DFT results

Li4O4Si (Cmcm) was studied in LAK, where its volume equals 9 Å³/atom. Within PBEsol, KLiNb2Se4(11-20) (P-3m1) (7.0 Å thin film) is found to have an ionization energy of 3.3 eV. Ge3Pd2Pt4(010) (Amm2) (11.5 Å thin film) was studied in PET-OMat-S (machine-learned potential), where its surface energy equals 1.2 J/m2. delafossite AgInO2 was studied in PBEsol, where its volume equals 15 Å³/atom. When AgInO2 (R-3m) is measured, the volume is 14.63 Å³/atom (diffraction). N-site O (site 6 of 7) in Al2InN7Sc4 (R3m) (14.3% O-doped) was studied in PBE, where its lattice constant a equals 3.132 Å, its lattice constant c equals 53.55 Å, its mean distance from the doped site to its 6 nearest neighbours equals 2.259 Å and its change in volume per atom equals -0.411 %. AuCu2Ni6Sn3(10-10) (P-3m1) (3.6 Å thin film) was studied in PBEsol, where its work function equals 4.5 eV. Within r²SCAN, a sheet of BiSbSeSTe is found to have an electron affinity of 4.7 eV. Within PBEsol, the (001) surface of Ta2NbC3 (I4/mmm) (13.3 Å film) is found to have a density of states within about 0.2 eV of the Fermi level of 0.293 states/eV per atom. Within LDA, As2BeSn(11-20) (R3m) (5.9 Å thin film) is found to have a surface energy of 0.8 J/m2. rutile-type O2Zr was studied in MACE-MPA-0 (machine-learned potential), where its formation energy equals -3.5 eV/atom. In the lab, O2Zr (phase not stated) shows a formation enthalpy of -1097 kJ/mol (298 K). Within PBE+D3(BJ), Zr-site Sn in Cl3Zr (P63/mcm) (on 1 of 6 sublattice sites) is found to have a substitution energy of 2.0 eV. Within r²SCAN, Al3Cu2Ir(010) (Cmmm) (18.8 Å thin film) (remark: doubtful: it includes the strain energy of another functional's geometry) is found to have a surface energy of 1.4 J/m2. An atomically thin sheet of GeSb2Te4 (R3m) (1 ML) was studied in rev-vdW-DF2, where its theoretical smallest direct gap equals 0.561 eV. Within HSE06@PBE, the (010) surface of SnSi3 (Fmm2) (4.8 Å film, hydrogen-capped) is found to have a theoretical band gap of 1.7 eV. A (010)-oriented slab of As2CrMn (around 12 Å in thickness, indices relative to the ordered structure's axes, outermost Cr exchanged for Mo) was studied in PBE, where its net magnetic moment equals 0.7 μB/atom. Within r²SCAN, Mg12CdAgIn2 (I4/mmm) (remark: doubtful: it includes the strain energy of another functional's geometry) is found to have a formation energy of -0.1 eV/atom. Within AM05, Y2Sc3InN6 (Cm) is found to have a volume of 13 Å³/atom. Al2InSb3(010) (Imm2) (13.5 Å thin film) was studied in PBE, where its electron affinity equals 4.0 eV. In substituting for Si in SiGe11 (P3m1) (1 in 4) was studied in PBE, where its lattice constant a equals 4.061 Å, its lattice constant c equals 20.11 Å, its mean distance from the doped site to its 4 nearest neighbours equals 2.598 Å and its change in volume per atom equals 1.088 %. A neutral F interstitial defect in 2H-Se2W ((0001) biaxial strain ε = +2.4%, 24-atom cell, Se-rich limit) was studied in r2SCAN+rVV10 (remark: doubtful: it includes the strain energy of another functional's geometry), where its formation energy equals -0.1 eV. Within WC, AlTa(11-20) (P-6m2) (4.4 Å thin film) is found to have a density of states within about 0.2 eV of the Fermi level of 0.724 states/eV per atom. Within MACE-MPA-0 (machine-learned potential), Cd2Ni3Sn2(001) (C2/m) (14.7 Å thin film) is found to have a surface energy of 0.8 J/m2. Within LDA, N-site C in willemite-II N4Si3 (on 1 of 16 sublattice sites) is found to have a lattice constant a of 6.452 Å, a mean distance from the doped site to its 3 nearest neighbours of 1.812 Å and a change in volume per atom of 1.198 %. An atomically thin sheet of InS (P63/mmc) (3-layer) was studied in HSE06, where its ionization energy equals 6.5 eV.